hybrid DFT (HSE06) predicts that TiIrCuIn in F-43m, #216 has a density of states within about 0.2 eV of the Fermi level of 0.616 states/eV per atom and a mean Fermi velocity of 4.053 10⁵ m/s.

DFT-LDA gives Mg4ZnHgAs4 in P3m1 (-4.5% uniaxial strain along [0001]) a median energy of the optical transitions of 2.927 eV, an energy relative to the unstrained cell of 12.14 meV/atom and a uniaxial stress, positive in tension of -4.233 GPa.

hybrid DFT (HSE06) gives Mo3Al4 in I4/mmm, #139 a density of states within about 0.2 eV of the Fermi level of 0.414 states/eV per atom.

rev-vdW-DF2 gives FeGeO2 in P4/nmm, #129 (remark: not the ground state) a volume of 14.1 Å³ per atom.

In experiments on C6H6 (P21/c), the volume is 8.51 Å³/atom (296 K, diffraction). r2SCAN+D3(BJ) predicts that monoclinic benzene (C6H6) has a volume of 9.2 Å³ per atom.

vdW-DF-cx gives Co7Au2 in P-31m, #162 a calculated band gap of 0.00 eV.

optPBE-vdW predicts that C6H5BrN2 in P-1, #2 (remark: doubtful) has a mean electron mass of 8.23 electron masses.

DFT (PBEsol) gives CdZn2HgSe4 in I-4, #82 a mean electron mass of 0.04 electron masses.

r2SCAN+rVV10 gives YInCl6 in C2/c, #15 a mean electron mass of 0.97 electron masses.

rev-vdW-DF2 predicts that OsP6O12 in R-3, #148 has a calculated band gap of 0.00 eV.

hybrid DFT (HSE06) predicts that Ag2HfS2Se in C2/m (-2% uniaxial strain along [010]) has a longest distance from Se to its first shell of neighbours of 3.127 Å and a mean transverse strain of 0.733 %.

DFT (PBEsol) gives Y3In2N5 in Immm, #71 a calculated smallest direct gap of 0.887 eV.

DFT (PBEsol) predicts that Mo2AuSe4 in Fd-3m (remark: not the ground state; without LO-TO splitting) has a top optical phonon of 253 cm⁻¹.

DFT (PBEsol) predicts that Ga2BP2As in I-4m2, #119 (on the lattice of Al2BP2As) has a bulk modulus of 92 GPa.

DFT (PBEsol) predicts that BaGaP2O8 in C2/m, #12 has a volume of 13.5 Å³ per atom.

optPBE-vdW gives TiNbCo4 in F-43m, #216 a density of states within about 0.4 eV of the Fermi level of 1.572 states/eV per atom, a spin polarisation near the Fermi level of -8.93 % and a largest spin moment on one atom of 0.368 μB.

DFT (r2SCAN) gives MgHf2N in R-3m, #166 (started as R-3m) a lattice constant a of 3.212 Å, a lattice constant c of 22.90 Å, a density of 9.625 g/cm³, a mean distance to the nearest neighbour of 2.466 Å and a shortest distance from Mg to another atom of 3.177 Å.

r2SCAN-L gives V4MnMo3 in P4/mmm, #123 (P4/mmm order with 50% unlike pairs) a density of states within about 0.4 eV of the Fermi level of 0.728 states/eV per atom.

hybrid DFT (HSE06) predicts that Sc4Au3Zn in P4/mmm has a calculated band gap of 0.00 eV.

r2SCAN+D3(BJ)-ATM predicts that C12H30I4N2 in C2/m, #12 has a static permittivity of 7.4.

HSEsol predicts that ordered Si0.5Ge0.5O2 in P21/c, #14 (on the lattice of TiGeO4) has a calculated band gap of 2.95 eV.

AM05 predicts that Ag2LaSbTe3S in Pm (on the lattice of Na2LaSbTe3S) (remark: doubtful) has a hole mass (harmonic mean over directions) of 0.330 m_e.

DFT (PBEsol) predicts that MoIr3Pt4 in I4/mmm, #139 (on the lattice of MoCo3Pt4) has a reflectance at 589 nm of 74.25 %, a refractive index at 589 nm of 3.090, an extinction coefficient at 589 nm of 5.591, a refractive index at 193 nm of 1.117 and an extinction coefficient at 193 nm of 2.112.

hybrid DFT (HSE06) gives Zn5Ir6Al in Immm, #71 (+2% uniaxial strain along [100], other dimensions held) a density of states within about 0.4 eV of the Fermi level of 0.375 states/eV per atom, an energy relative to the unstrained cell of 6.361 meV/atom and a uniaxial stress, positive in tension of 7.353 GPa.

DFT (r2SCAN) predicts that RhSbS in Pmn21, #31 (-0.75% uniaxial strain along [100]) (remark: doubtful: the gap is so narrow that the bands may be crossed or inverted) has a calculated smallest direct gap of 1.034 eV.

DFT-LDA gives CaAg2S2 in P-3m1, #164 (at 10 GPa) a mean electron mass of 0.16 electron masses.

DFT (r2SCAN) predicts that Ca2HgO3 in P-3m1, #164 (remark: doubtful: the cell is unstable against strain in DFT) has an elastic constant C11 of 183.8 GPa, an elastic constant C12 of 103.2 GPa, an elastic constant C13 of 82.49 GPa, an elastic constant C33 of 184.9 GPa and an elastic constant C44 of -48.59 GPa.

DFT-LDA predicts that Sb4S3 in R-3m, #166 (+1% biaxial strain in the (0001) plane) has an energy relative to the unstrained cell of 1.520 meV/atom and a mean in-plane stress, positive in tension of 0.964 GPa.

DFT (r2SCAN) gives Na2Ba2UO2S4 in P-1, #2 a hole mass (harmonic mean over directions) of 1.864 m_e.

PET-OMAD-S+D3(BJ) (machine-learned potential) gives ordered AlP0.5As0.5 in P-4m2, #115 (remark: without LO-TO splitting) a top optical phonon of 424 cm⁻¹.

HSEsol predicts that CuIn3Bi3 in Fmm2, #42 has a calculated band gap of 0.00 eV.

r2SCAN+rVV10 gives LaScPtNiZn4 in Amm2, #38 a volume of 17.6 Å³ per atom.